{"formula": "Ti2In", "sg": "Cmcm", "xc": "r²SCAN", "volume per atom [Å³ per atom]": 18.7}
{"formula": "Sc4NiCu2Al", "sg": "R-3m", "xc": "r²SCAN", "volume per atom [Å³ per atom]": 17.2}
{"formula": "TaIBr₃", "sg": "#71", "xc": "r²SCAN+rVV10", "volume per atom [Å³ per atom]": 30.9}
{"formula": "Y₂ZrAu₆", "sg": "#12", "xc": "r²SCAN", "volume per atom [Å³ per atom]": 20.4}
{"formula": "WMn4Al", "sg": "F-43m", "xc": "r²SCAN", "volume per atom [Å³ per atom]": 12.7}
{"formula": "RbTc₃Br₁₀", "sg": "#12", "xc": "r²SCAN+rVV10", "volume per atom [Å³ per atom]": 28.8}
{"formula": "La₅Bi₄S", "sg": "#71", "xc": "r²SCAN+rVV10", "volume per atom [Å³ per atom]": 34.1}
{"formula": "ScMnCo₂C", "sg": "#123", "xc": "r²SCAN", "volume per atom [Å³ per atom]": 11.7}
{"formula": "Ca₅PtAu₂", "sg": "#55", "xc": "r²SCAN", "volume per atom [Å³ per atom]": 27.4}
{"formula": "BiF₃ (bismuth trifluoride)", "sg": "#63", "experiment": "BiF3 (Fm-3m): volume = 12.09 Å³/atom (295 K, diffraction)", "xc": "r²SCAN", "volume per atom [Å³ per atom]": 13.6}
{"formula": "ordered LuSBr₀.₅Cl₀.₅", "sg": "#25", "xc": "r²SCAN+rVV10", "volume per atom [Å³ per atom]": 26.3}
{"formula": "KYP₄O₁₂ (potassium yttrium polyphosphate)", "sg": "#15", "experiment": "volume = 12.97 Å³/atom (293 K, diffraction)", "xc": "r²SCAN", "volume per atom [Å³ per atom]": 13.0}
{"formula": "Hf₈In₂C₃N₃", "sg": "#164", "xc": "r²SCAN", "volume per atom [Å³ per atom]": 14.6}
{"formula": "MgAu6Al5", "sg": "Cmmm", "xc": "r²SCAN", "volume per atom [Å³ per atom]": 16.3}
{"formula": "Li₃Ni₄FeO₈", "sg": "#2", "xc": "r²SCAN+U", "volume per atom [Å³ per atom]": 8.8}
{"formula": "Eu₆SbO₁₂", "sg": "#148", "xc": "r²SCAN", "volume per atom [Å³ per atom]": 14.2}
{"formula": "Sr₃Co₂RhO₉", "sg": "#5", "xc": "r²SCAN+U", "volume per atom [Å³ per atom]": 11.9}
{"formula": "TiTa₂Si₆", "sg": "#21", "xc": "r²SCAN", "volume per atom [Å³ per atom]": 14.3}
{"formula": "C₁₅H₁₄N₂O", "sg": "#4", "xc": "r²SCAN+rVV10", "volume per atom [Å³ per atom]": 9.1}
{"formula": "TiMn₃", "sg": "#8", "xc": "r²SCAN", "volume per atom [Å³ per atom]": 14.1}
{"formula": "Ni₉In₂Ga", "sg": "#123", "xc": "r²SCAN", "volume per atom [Å³ per atom]": 12.1}
{"formula": "Ba2MgAg3Zn4", "sg": "P-4m2", "xc": "r²SCAN", "volume per atom [Å³ per atom]": 23.8}
{"formula": "In3GaBi4", "sg": "P-43m", "xc": "r²SCAN+rVV10", "volume per atom [Å³ per atom]": 32.3}
{"formula": "C15H17NO2S", "sg": "P-1", "xc": "r²SCAN+rVV10", "volume per atom [Å³ per atom]": 9.4}